Simulation summary

crystal, symmetry, case, method, remark, result, expt.
Ge1 Se1 Th1, I4/mmm, -, "r2SCAN, for its lowest face", -, surface energy 0.41 J m-2; work function 4.43 eV, -
Mn1 Pt6 Sc1, Fm3̄m, (111) surface plane, r2SCAN, -, surface energy per unit area 1.78 J m-2, -
Y16CrMo15O48, P-1, -, r2SCAN+U, -, "maximum local magnetic moment 2.40 Bohr magnetons; Js 0.00 T; lowest energy among non-FM spin configurations, referenced to FM -55 meV per magnetic atom", -
Ti3CO2, Fddd, slab: large, RPBE, -, energy of fluorine adsorption with the revised Perdew–Burke–Ernzerhof (RPBE) functional -2.047 eV, -
Ag2HgSiSeS3, Cm, -, HSE06, -, calculated minimum vertical gap between the valence and conduction bands 1.58 eV; calculated band gap including spin-orbit coupling 1.40 eV, -
S1 Te1 Ti1, P3̄m1, -, r2SCAN+rVV10, -, cell volume per atom 22.9 Å3/atom, -
Mn3Zn11, Immm, -, r2SCAN, -, cell volume per atom 14.7 Å3/atom, -
O41 Sr7 Te12 V4, P1̄, -, r2SCAN, -, crystal density 4.88 g/cm^3; formation energy with respect to competing phases -4 meV atom⁻¹; cohesive energy per atom 4.73 eV/atom, -
HoThCo4, Pmmm, -, r2SCAN, 4f moments left out, magnetization M 0.00 Bohr magnetons per atom, -
C2 Hf1 Ta1, P4/mmm, -, r2SCAN, -, G 221 GPa; Young's modulus 531 GPa, "C2 Hf1 Ta1 (alloy, Fm-3m): Young's modulus 559.3 GPa"
Fe3Al3Ge2, P-1, -, r2SCAN, -, G 69 GPa; Young's modulus 171 GPa, -
As1 Cu1 Ge1 S1, Pmn2₁, -, "an optimally tuned hybrid (PBE-based, with a spin-orbit correction)", -, min. direct gap minus Eg (optimally tuned hybrid DFT) 0.19 eV, -
As16 Mg15 P16 Sn16 Zn1, C2, -, HSEsol, -, formation energy -0.36 eV/atom, -
Y4CuTe, Pnma, neutral Cu vacancy, r2SCAN+rVV10, -, change in net spin moment caused by a single vacancy -1.41 Bohr magnetons, -
La3 Pt2 Zn3, Cmcm, (041) surface plane, r2SCAN, -, surface energy per unit area 0.91 J m-2, -
Ca1 Lu2 O4, Pnma, -, G0W0 with the Bethe-Salpeter equation (from r2SCAN), -, calculated optical energy gap from BSE on top of G0W0 5.70 eV; lowest direct exciton energy (G0W0+BSE) 5.70 eV; calculated binding energy of the exciton associated with the optical gap 0.46 eV, -
Co2 Si7 U3, Cmmm, -, r2SCAN, -, formation energy -0.51 eV/atom, -
Cu2 S2 Se1 Sn1, Cc, -, r2SCAN, -, G 28 GPa; Young's modulus 74 GPa, -
Pd6CuTe, C2/m, (112) surface, r2SCAN, -, surface energy per unit area 1.19 J m-2, -
Ga2 Ge1 Te1, I4̄2d, -, HSE06+D3, -, cell volume per atom 25.6 Å3/atom, -
Co24 Fe7 Pd1, Pm3̄m, -, r2SCAN, -, "maximum local magnetic moment 2.94 Bohr magnetons; Js 2.06 T; unsigned degree of spin polarisation at EF 63 %; lowest energy among non-FM spin configurations, referenced to FM 150 meV per magnetic atom", -
Gd1 Li3 Sb2, P3̄m1, -, r2SCAN, -, calculated band gap 0.20 eV, -
Ba2TiO4, I4/mmm, -, r2SCAN+rVV10, -, formation energy -3.35 eV/atom, Ba2TiO4 (P21/c): formation enthalpy -2243 kJ/mol
Cu1 Ir3, R3̄m, -, r2SCAN, -, formation energy 0.04 eV/atom, -